When RuTe2 [Pa-3, #205] (under 3 GPa) is calculated with PBEsol, the average volume per atom is 21.4 Å^3/atom. When RuTe2 (Pa-3) at ambient pressure is measured, the volume is 21.75 Å³/atom (diffraction).
When LaPdAuZn [R3m] is calculated with LDA, the average volume per atom is 20.2 Å^3/atom.
We ran M06-2X on MgAg2GeSSe3 [Cm, #8] (lattice parameters set to MgAg2SiSSe3 values) and found that its calculated band-gap energy is 4.00 eV.
When CuGaBr4 [I-4, #82] is calculated with MS-PBEl (remark: doubtful: it includes the strain energy of another functional's geometry), the heat of formation is -0.64 eV per atom.